Simulation summary

TeI4 (I41/amd), -1.2% biaxial strain in the (001) plane / HSE06+D3 / unit cell dimension a: 17.14 angstrom / c-axis lattice parameter: 12.00 angstrom / calculated density: 4.785 g/cc / mean nearest-neighbor separation: 2.846 angstrom / minimum first-shell coordination distance d_min of Te: 2.750 angstrom / distance from tellurium to the furthest atom in its first coordination sphere: 2.755 angstrom; vs experiment: unstrained TeI4 (orthorhombic, Pnma): density = 5.05 g/cm³ (298 K)
LaPtAu2 (C2/c, monoclinic) / DFT-r2SCAN / unit cell dimension a: 5.343 angstrom / unit-cell edge length b: 13.76 angstrom / c-axis lattice parameter: 5.351 angstrom / calculated density: 13.95 g/cc / mean nearest-neighbor separation: 2.821 angstrom / conventional unit cell angle β: 118.3 degrees
Ca2Ir4InGe3 (P-4m2, tetragonal) / DFT-r2SCAN / unit cell dimension a: 4.208 angstrom / c-axis lattice parameter: 10.55 angstrom / calculated density: 10.50 g/cc / mean nearest-neighbor separation: 2.630 angstrom
C10H6Cl2N2O4 (P-1, triclinic), -2% isotropic strain within the (001) plane / r2SCAN+D3(BJ) / unit cell dimension a: 4.629 angstrom / unit-cell edge length b: 5.730 angstrom / c-axis lattice parameter: 10.59 angstrom / calculated density: 1.792 g/cc / mean nearest-neighbor separation: 1.212 angstrom / minimum first-shell coordination distance d_min of Cl: 1.720 angstrom; vs experiment: C10H6Cl2N2O4 (P-1): a = 4.782, b = 5.826, c = 10.702 Å (single crystal, 150 K, single-crystal X-ray diffraction, on the paper's own axes)
Rb2HfClBr5 (I4mm, tetragonal) / DFT-HSE06 / unit cell dimension a: 7.672 angstrom / c-axis lattice parameter: 10.71 angstrom / calculated density: 4.132 g/cc / mean nearest-neighbor separation: 2.834 angstrom
In2Al5P3Sb4 (R3m, rhombohedral) / DFT-r2SCAN / unit cell dimension a: 4.232 angstrom / c-axis lattice parameter: 72.98 angstrom / calculated density: 4.156 g/cc / mean nearest-neighbor separation: 2.537 angstrom
SnGe2C3Si2 (P1, triclinic), -2.4% isotropic strain within the (001) plane / DFT-HSE06 / unit cell dimension a: 4.749 angstrom / unit-cell edge length b: 4.759 angstrom / c-axis lattice parameter: 5.846 angstrom / calculated density: 5.369 g/cc / mean nearest-neighbor separation: 1.991 angstrom / minimum first-shell coordination distance d_min of Si: 1.889 angstrom
GaAlN2 (P6_3mc, hexagonal) / r2SCAN+D3(BJ) / unit cell dimension a: 3.084 angstrom / c-axis lattice parameter: 10.10 angstrom / calculated density: 4.981 g/cc / mean nearest-neighbor separation: 1.893 angstrom